1. hexagonal diamond silicon: PBEsol K0 94 GPa; vs measured: Si (diamond, Fd-3m): bulk modulus = 97.83 GPa (single crystal, from stiffness constants)
2. AuPd2V [No. 123], -1.5% uniaxial deformation along [100]: HSE06 (remark: without LO-TO splitting) top zone-centre optical mode 268 1/cm
3. MgAl5 [P-62m], on the lattice of MgGa5: r2SCAN (remark: doubtful) DOS within ~0.2 eV of EF 0.412 states/eV per atom
4. Pt3Cu [I4/mmm]: MACE-MPA-0 (machine-learned potential) lowest Γ-point phonon frequency excluding acoustic modes (imaginary reported as negative) 88.68 1/cm
5. Al5CoY [No. 123]: r2SCAN V/N 17 Å^3/atom
6. titanium trialuminide [No. 47]: LDA lowest Γ-point phonon frequency excluding acoustic modes (imaginary reported as negative) 104.1 1/cm
7. gamma-magnesium orthogermanate, +3% uniaxial deformation along [001]: HSE06 calculated smallest direct gap 5.133 eV, E_strain 6.076 meV/atom, σ_uniaxial (tensile > 0) 6.426 GPa; vs measured: Mg2GeO4 (spinel, Fd-3m): optical gap = 5.1 eV (film, spectroscopic ellipsometry)
8. Al3Ir3Zr2HfMg3 [No. 44]: PBEsol K0 152 GPa
9. Ti4PtLi [P4/mmm]: BEEF-vdW ΔHf -0.2 eV per atom
10. ordered Sn0.5Ge0.5Te [No. 8]: LDA (remark: doubtful: it includes the strain energy of another functional's geometry) ΔHf -0.2 eV per atom
11. OsNaCsO4 [No. 82]: PBEsol (remark: without LO-TO splitting) top zone-centre optical mode 888 1/cm
12. Mg2KCsAs2 [No. 99]: ωB97X V/N 30 Å^3/atom
13. ordered MgS0.5Te0.5 [No. 156]: r2SCAN0 calculated smallest direct gap 3.356 eV
14. In2BaTe4 [No. 125]: PET-OMAD-S (machine-learned potential) lowest Γ-point phonon frequency excluding acoustic modes (imaginary reported as negative) 31.18 1/cm, lattice thermal conductivity at 300 K, averaged over x, y and z 1.181 W/(m K), phonon thermal conductivity perpendicular to the c-axis at 300 K 0.969 W/(m K), lattice thermal conductivity κL along c at 300 K 1.604 W/(m K), average lattice thermal conductivity of the isotopically pure crystal at 300 K 1.187 W/(m K)
15. CoNb2 [No. 140]: r2SCAN V/N 15 Å^3/atom
16. CdLiRbO2 [No. 12]: PBEsol Debye temperature ΘD from the average sound velocity 246.7 K
17. Sc2RbCl7 [No. 65], +1.5% (001) biaxial strain: PET-OMat-S (machine-learned potential) V/N 28 Å^3/atom
18. Ni2AlGe [P4/mmm]: r2SCAN density 7.563 g/cm3, average nearest-neighbor distance 2.495 Å, mean bond length at the Al site for 8-fold coordination 2.495 Å, mean bond length at the Ge site for 8-fold coordination 2.495 Å
19. InAgNa2Se2 [No. 187]: HSE06 V/N 24 Å^3/atom
20. hexagonal lithium peroxide, applied [0001]–[11-20] shear of +3%: HSE06 calculated E_gap 4.3 eV; vs measured: unstrained LiO (P63/mmc): optical gap = 3.0 eV (powder, 295 K, UV/Vis diffuse reflectance)
21. Ta4WV [P4/mmm]: SCAN DOS within ~0.2 eV of EF 1.205 states/eV per atom
22. Cu4Sc3Y [No. 123], lattice parameters set to YSc3Pd4 values: PBEsol DOS within ~0.2 eV of EF 0.651 states/eV per atom
23. ordered GaP0.6As0.4 [No. 8], pressure: 3 GPa: PBEsol lowest Γ-point phonon frequency excluding acoustic modes (imaginary reported as negative) 67.68 1/cm, average ε∞ 11.35, directionally averaged long-wavelength refractive index 3.369
24. KZnP [P63/mmc]: TASK calculated E_gap 2.2 eV